Calculated properties

| Formula | Symmetry | System | Functional | Remark | Result |
|---|---|---|---|---|---|
| cubic In2Ir2O7 | Fd-3m, cubic | - | DFT-r2SCAN | may be too low, without LO-TO splitting | highest phonon frequency 749 cm-1 |
| Na2PdF4 | P21/c | - | DFT-r2SCAN | One compound that might be among its lowest competing phases, Na17Pd15F48 (from the Materials Project, space group P1, with 160 atoms in its primitive cell), went uncalculated, so the energy above the hull may be too low | energy above hull 0.0 meV/atom |
| monoclinic CsAu2F7 | C2/c, monoclinic | holes | HSE06 with spin–orbit coupling | The holes are so heavy that they may hop rather than move in bands, which the calculation assumes | highest power factor over relaxation time (300 K) 4.8 ×10¹⁰ W/(m K² s); highest power factor over relaxation time (600 K) 5.0 ×10¹⁰ W/(m K² s); highest power factor over relaxation time (900 K) 4.6 ×10¹⁰ W/(m K² s) |
| monoclinic C6H6CaCl2N2O | Pc, monoclinic | n-type carriers | HSE06 with spin–orbit coupling | - | Seebeck coefficient at 600 K (doping 1e+18 per cm³) -686 μV/K; Seebeck coefficient at 600 K (doping 1e+19 per cm³) -488 μV/K; Seebeck coefficient at 600 K (doping 1e+20 per cm³) -290 μV/K; Seebeck coefficient at 600 K (doping 1e+21 per cm³) -99 μV/K |
| hexagonal DyCuSn | P6_3/mmc, hexagonal | - | DFT-HSE06 | - | undoped conductivity over relaxation time (300 K) 230 ×10¹⁸ per Ω m s; undoped conductivity over relaxation time (600 K) 230 ×10¹⁸ per Ω m s; undoped conductivity over relaxation time (900 K) 230 ×10¹⁸ per Ω m s |
| RbAlSiO4 | Pna21 | - | DFT-r2SCAN | - | rms displacement along one axis at 298 K (Rb) 0.147 Å; rms displacement along one axis at 298 K (Al) 0.081 Å; rms displacement along one axis at 298 K (Si) 0.079 Å; rms displacement along one axis at 298 K (O) 0.116 Å |
| Gd3GaO6 | Cmc21 | - | r2SCAN and HSE06 | - | elastic constant (C44) 56.9 GPa; elastic constant (C55) 49.5 GPa; elastic constant (C66) 47.6 GPa |
| orthorhombic MgZn3O4 | Pmn2_1, orthorhombic | - | DFT-r2SCAN | - | mean static permittivity 7.7; mean polar phonon 74 meV; mean phonon 43 meV |